Computed values

## tetragonal AlAsIn2Sb2 [I-4m2, #119]
PBEsol+D3 results
volume: 30 Å³ per atom

## tetragonal Cl4CuNa3 [I-42m, #121]
PET-OMat-S (machine-learned potential) results
volume: 27 Å³ per atom

## tetragonal BeS5Zn4 [I-4m2, #119], +1.2% biaxial strain in the (001) plane
hybrid DFT (HSE06) results
volume: 19 Å³ per atom

## orthorhombic Al3AsNP [Imm2, #44], -1% biaxial strain in the (001) plane
DFT-PBEsol results
volume: 17 Å³ per atom

## trigonal O6Si2Ti [P-31m, #162]
r2SCAN+rVV10 results
volume: 9 Å³ per atom

## orthorhombic BrK [Cmcm, #63]
PET-OMAD-S+D3(BJ) (machine-learned potential) results
volume: 41 Å³ per atom
experimental value: BrK (Fm-3m): volume 35.69 Å³/atom (diffraction)

## Ge5Si [P3m1], +1.6% uniaxial strain along [0001]
DFT (r2SCAN) results
volume: 23 Å³ per atom

## orthorhombic CuMg3Ni2 [Cmmm, #65]
hybrid DFT (HSE06) results
volume: 14 Å³ per atom

## monoclinic AlB2Ga2N5 [Cm, #8]
DFT-PBEsol results
volume: 9 Å³ per atom

## rhombohedral Ir4Ru [R-3m, #166]
DFT (r2SCAN) results
volume: 14 Å³ per atom

## CdPbF6 [R-3], -1.5% biaxial strain in the (0001) plane
DFT (LDA) results
volume: 14 Å³ per atom

## W4Nb3Mo [Cm], -0.75% biaxial strain in the (001) plane
r2SCAN+D3(BJ) results
volume: 16 Å³ per atom

## tetragonal PbSb4SnZn2 [I-4, #82]
SevenNet-l3i5 (machine-learned potential) results
volume: 34 Å³ per atom

## tetragonal BiOPPb4 [I4mm, #107]
hybrid DFT (HSE06) results
volume: 28 Å³ per atom

## cubic AgAlNiTi [F-43m, #216]
BEEF-vdW results
volume: 15 Å³ per atom

## trigonal AlGa4Sb6Sc [P3m1, #156]
HISS+SOC results
volume: 30 Å³ per atom

## tetragonal O5Sr4Zn [I4, #79]
MACE-MPA-0 (machine-learned potential) results
volume: 16 Å³ per atom

## orthorhombic O4SnZn2 [Cmmm, #65]
OFR2 results
volume: 12 Å³ per atom

## Cu3O [P-31m], at 6 GPa
r2SCAN-L results
volume: 11 Å³ per atom

## In2AlN3 [P3m1]
DFT (r2SCAN) results
volume: 14 Å³ per atom

## LuSi [Cmcm]
PET-MAD-S 1.6 (machine-learned potential) results
volume: 20 Å³ per atom

## tetragonal MgScZr [I4mm, #107]
HSEsol results
volume: 23 Å³ per atom

## tetragonal IrMgPtSc [P4mm, #99]
rSCAN results
volume: 16 Å³ per atom

## rhombohedral CaIn2P2 [R-3m, #166]
DFT-PBEsol results
volume: 24 Å³ per atom
experimental value: CaIn2P2 (P63/mmc): volume 24.39 Å³/atom (90 K, diffraction)